{"compound": "Au2AsPO8", "space_group": "C2, monoclinic", "method": "DFT (PBEsol)", "volume [Å³/atom]": 15.1}
{"compound": "fcc Cu", "system": "+1% uniaxial deformation along [110]", "measured": "unstrained Cu (Fm-3m): volume = 11.58 Å³/atom (diffraction)", "method": "DFT-LDA", "volume [Å³/atom]": 10.9}
{"compound": "A15 Nb3Sb", "system": "under 8 GPa pressure", "measured": "Nb3Sb (Pm-3n) at ambient pressure: Debye temperature = 345 K (by calorimetry)", "method": "DFT (PBEsol)", "longitudinal speed of sound in a polycrystal [km/s]": 6.107, "transverse speed of sound in a polycrystal [km/s]": 3.269, "elastic Debye temperature [K]": 420.8}
{"compound": "Ti2CO", "space_group": "R3m, rhombohedral", "method": "MACE-MPA-0 (machine-learned potential)", "lowest optical phonon at the zone centre (negative if imaginary) [cm⁻¹]": 195.4}
{"compound": "NaCdIrH6", "space_group": "F-43m, cubic", "method": "r2SCAN meta-GGA", "energy of formation [eV/atom]": -0.27}
{"compound": "Ta3Cu", "space_group": "P4/mmm, tetragonal", "method": "HSE06 hybrid DFT", "remark": "without LO-TO splitting", "top optical phonon [cm-1]": 177}
{"compound": "HfSc3In4", "space_group": "I4/mmm", "method": "r2SCAN meta-GGA", "density of states within about 0.2 eV of the Fermi level [states/eV per atom]": 0.857}
{"compound": "Na2LiTaO4", "space_group": "Cm", "method": "DFT (PBEsol)", "shear modulus (Hill average) [GPa]": 34.55, "Young's modulus (Hill average) [GPa]": 87.33, "highest zone-centre vibration of the computed cell [cm⁻¹]": 719.8, "Poisson's ratio (Hill average)": 0.264, "longitudinal speed of sound in a polycrystal [km/s]": 4.464, "transverse speed of sound in a polycrystal [km/s]": 2.529}
{"compound": "Mg3HgS4", "space_group": "P-43m", "method": "PBEsol+D3(BJ)", "remark": "doubtful: it includes the strain energy of another functional's geometry", "energy of formation [eV/atom]": -1.19}
{"compound": "MgGa2SnN4", "space_group": "I-42m, tetragonal", "method": "DFT (PBEsol)", "bulk modulus [GPa]": 156}
{"compound": "Au2SiTe3", "space_group": "Cmc21", "method": "rVV10", "remark": "without LO-TO splitting", "top optical phonon [cm-1]": 346}
{"compound": "ordered TiPdCuIn0.5Al0.5", "space_group": "P-4m2, tetragonal", "method": "r2SCAN meta-GGA", "volume [Å³/atom]": 15.0}